With r2SCAN meta-GGA, we obtain for CaSnP2Se6 [P1] a volume of 25.9 Å³ per atom.
With r2SCAN meta-GGA, we obtain for Li2PtNbO2 [P-6m2] an energy of formation of -1.90 eV per atom.
With r2SCAN meta-GGA, we obtain for LiYZnAl [F-43m] a volume of 18.4 Å³ per atom.
Calculations on YNbO4 [P2/c] with HSE06 hybrid DFT yield a volume of 12.2 Å³ per atom. Measurements on YNbO4 (C2/c) find a volume of 12.22 Å³/atom (diffraction).
Calculations on MnCrS2 [Pmmn] with r2SCAN meta-GGA yield a largest atomic moment of 4.29 μB, a magnetisation of 0.00 T, a size of the spin polarisation at Fermi level of 0.0 % and a lead of parallel spins over the best other order of -37 meV per magnetic atom.
With DFT (PBEsol), we obtain for SrNi3S4 [I-42m] a net moment of 0.00 μB per atom.
Calculations on Hf2Sb3Te [Cm] with r2SCAN+rVV10 yield a net moment of 0.00 μB per atom.
Calculations on Li2CeN2 [P-3m1] with r2SCAN meta-GGA yield an energy of formation of -1.12 eV per atom.
Calculations on Ca2(CN2)F2 [P-1] with HSE06 hybrid DFT yield a net moment of 0.00 μB per atom.
Calculations on Ag2S [Cmcm] with r2SCAN+rVV10 yield an energy of formation of -0.11 eV per atom. As measured, Ag2S (alpha orthorhombic, P21/c) has a formation enthalpy of -32.59 kJ/mol.
With r2SCAN meta-GGA, we obtain for CsPd4CdTe2 [P4/mmm] a density of 7.32 g/cm³, an energy above competing phases of 162 meV/atom, a cohesive energy of 3.26 eV/atom and a states at Fermi level of 0.56 per eV per atom.
With r2SCAN, of the electrons alone, at long wavelengths, we obtain for NaPa2TaO8 [I-42m] a birefringence of 0.090 and a refractive index of 2.260.
With HSE06 hybrid DFT, we obtain for BiCuW2O8 [P-1] a volume of 13.5 Å³ per atom. When BiCuW2O8 (P1) is measured, the volume is 13.12 Å³/atom (diffraction).
Calculations on LuCuSnS3 [Cmcm] with r2SCAN meta-GGA yield an electronic permittivity by r2SCAN of 9.92.
Calculations on HgHSO4 [P21/c] with HSE06+D3 yield a computed least direct gap of 4.66 eV, a density of 4.98 g/cm³ and an energy above competing phases of 7 meV/atom.
With r2SCAN meta-GGA, we obtain for Na2YbHgAs2 [Pmc21] an energy of formation of -0.75 eV per atom.